With AM05, we obtain for orthorhombic GaNiV4 [Cmmm, orthorhombic] (constrained to the V4AuGa lattice) a DOS within ~0.2 eV of EF of 1.657 states/eV per atom. With r²SCAN, we obtain for Ta2Se [P4/nmm] (+2.4% uniaxial strain along [100], other dimensions held) a DOS within ~0.2 eV of EF of 0.561 states/eV per atom. Calculations on trigonal Cd2Au2YMg [P-3m1, trigonal] (+1.5% biaxial strain parallel to (0001)) with r2SCAN+rVV10 yield a DOS within ~0.2 eV of EF of 0.452 states/eV per atom, a strain energy of 6.011 meV per atom and a mean in-plane stress (negative in compression) of 2.947 GPa. With LDA (VWN)+SOC, we obtain for TiPt6Pd [P4/mmm] (+2% biaxial strain in the (001) plane) a DOS within ~0.2 eV of EF of 1.001 states/eV per atom. With r²SCAN, we obtain for trigonal CuNiIr [P3m1, trigonal] a DOS within ~0.2 eV of EF of 0.808 states/eV per atom, a mean carrier speed at the Fermi energy of 3.781 10⁵ m/s, a spin polarization near EF of -12.00 % and a maximum local spin moment of 0.783 μB. Calculations on hexagonal CoMnGe [P6_3/mmc, hexagonal] (+1.6% biaxial strain parallel to (10-10)) with r²SCAN yield a DOS within ~0.2 eV of EF of 0.378 states/eV per atom, a spin polarization near EF of 0.08 %, a maximum local spin moment of 3.696 μB, a strain energy of 4.732 meV per atom and a mean in-plane stress (negative in compression) of 3.690 GPa. Measurements on CoMnGe (hexagonal Ni2In-type, P63/mmc) find an ordered moment of 2.4 μB (for Mn, NMR). Calculations on tetragonal AgNb8 [I4/mmm, tetragonal] with LDA yield a DOS within ~0.2 eV of EF of 0.935 states/eV per atom. With AM05, we obtain for trigonal Ni3Pt5Ir [P31m, trigonal] a DOS within ~0.2 eV of EF of 1.723 states/eV per atom, a spin polarization near EF of -26.17 % and a maximum local spin moment of 0.611 μB. Calculations on trigonal In2Ag2MgLa [P-3m1, trigonal] with r²SCAN yield a DOS within ~0.2 eV of EF of 0.564 states/eV per atom, a free-carrier plasma energy averaged over all directions of 4.749 eV, an intraband plasma frequency ωp (E ∥ ab) of 4.986 eV, a bare c-axis plasma frequency ωp,c of 4.236 eV, a (ρλ)_avg over directions of 13.87 10⁻¹⁶ Ω m² and an in-plane ρλ product of 12.86 10⁻¹⁶ Ω m². Calculations on ZrGaSe [P4/nmm] with PBEsol yield a DOS within ~0.2 eV of EF of 0.501 states/eV per atom. Calculations on Heusler Co2FeSn [Fm-3m] with r²SCAN yield a DOS within ~0.2 eV of EF of 0.144 states/eV per atom, a spin polarization near EF of 97.64 % and a maximum local spin moment of 3.206 μB. Calculations on TaAu [P4/nmm] with r2SCAN+rVV10 yield a DOS within ~0.2 eV of EF of 1.003 states/eV per atom and a mean carrier speed at the Fermi energy of 3.042 10⁵ m/s. With HSE06, we obtain for tetragonal ZnRuTi2 [P4/mmm, tetragonal] (uniaxial strain ε = -2% along [001]) a DOS within ~0.2 eV of EF of 0.247 states/eV per atom, a mean carrier speed at the Fermi energy of 3.536 10⁵ m/s, a strain energy of 2.864 meV per atom and a uniaxial stress (tension positive) of -3.102 GPa. With HSE06, we obtain for tetragonal Nb3Ta2Zr [P4/mmm, tetragonal] a DOS within ~0.2 eV of EF of 1.188 states/eV per atom. Calculations on L11 CuPt [R-3m, rhombohedral] (at p = 6 GPa) with LDA yield a DOS within ~0.2 eV of EF of 0.396 states/eV per atom and a mean carrier speed at the Fermi energy of 7.814 10⁵ m/s. With PBEsol, we obtain for rhombohedral PbGe8C [R3m, rhombohedral] (remark: doubtful) a DOS within ~0.2 eV of EF of 0.154 states/eV per atom. With r²SCAN, we obtain for rhombohedral Al2In3N3P2 [R3m, rhombohedral] a DOS within ~0.2 eV of EF of 0.058 states/eV per atom. Calculations on hexagonal Nb4TaN5 [P-6m2, hexagonal] with PBEsol yield a DOS within ~0.2 eV of EF of 0.107 states/eV per atom, a Hill shear modulus of 232.6 GPa, an E_VRH of 569.0 GPa, an elastic stiffness coefficient c11 of 614.5 GPa, an elastic stiffness coefficient c12 of 221.7 GPa and an elastic stiffness coefficient c13 of 151.1 GPa. Calculations on Pt4ZnGe2 [P4/mmm] with HSE03+SOC yield a DOS within ~0.2 eV of EF of 0.276 states/eV per atom. Calculations on C49 hafnium digermanide ((001) in-plane biaxial strain of +1.5%, no out-of-plane cell relaxation) with PBEsol yield a DOS within ~0.2 eV of EF of 0.271 states/eV per atom, a strain energy of 6.316 meV per atom and a mean in-plane stress (negative in compression) of 3.738 GPa. With PBEsol, we obtain for orthorhombic Ge8SiC [Imm2, orthorhombic] a DOS within ~0.2 eV of EF of 0.105 states/eV per atom, a Hill shear modulus of 50.56 GPa, an E_VRH of 125.5 GPa, a polycrystalline Poisson's ratio ν (Hill average) of 0.241, a Vickers hardness (empirical model) of 7.635 GPa and a longitudinal sound velocity vl (polycrystalline) of 5.372 km s⁻¹. With PBEsol+SOC, we obtain for WRuAg2 [I-4m2] a DOS within ~0.2 eV of EF of 0.616 states/eV per atom. With HSE06, we obtain for tetragonal ditantalum silicide (Ta2Si) [P4/nmm, tetragonal] a DOS within ~0.2 eV of EF of 0.357 states/eV per atom. With rev-vdW-DF2, we obtain for tetragonal Y4Lu [I4/m, tetragonal] a DOS within ~0.2 eV of EF of 1.471 states/eV per atom. With HSE06, we obtain for tetragonal CuLaSc2 [P4mm, tetragonal] a DOS within ~0.2 eV of EF of 0.626 states/eV per atom, a spin polarization near EF of -10.74 % and a maximum local spin moment of 0.608 μB. Calculations on orthorhombic AuTiZr [Imma, orthorhombic] (constrained to the ZrTiIr lattice) with HISS yield a DOS within ~0.2 eV of EF of 1.059 states/eV per atom. With r²SCAN, we obtain for delta′-dititanium nitride ((100) in-plane biaxial strain of -3%, no out-of-plane cell relaxation) a DOS within ~0.2 eV of EF of 0.432 states/eV per atom, a strain energy of 34.42 meV per atom and a mean in-plane stress (negative in compression) of -15.70 GPa. With r2SCAN+SOC, we obtain for Nb3TiRh2 [P4mm] (on the lattice of Hf3TiRh2) a DOS within ~0.2 eV of EF of 1.115 states/eV per atom. With LDA, we obtain for tetragonal AlPdMg4 [I422, tetragonal] a DOS within ~0.2 eV of EF of 0.305 states/eV per atom. With HSE12+SOC, we obtain for monoclinic Al2CuAg3 [Pm, monoclinic] a DOS within ~0.2 eV of EF of 0.180 states/eV per atom. With HSE06, we obtain for tetragonal Al3CoPt2 [P4/mmm, tetragonal] (uniaxial strain ε = -0.75% along [110]) a DOS within ~0.2 eV of EF of 0.219 states/eV per atom, a strain energy of 0.507 meV per atom and a uniaxial stress (tension positive) of -1.384 GPa. Calculations on cubic AlCuNiZr [F-43m, cubic] with SCAN yield a DOS within ~0.2 eV of EF of 0.425 states/eV per atom and a mean carrier speed at the Fermi energy of 3.977 10⁵ m/s.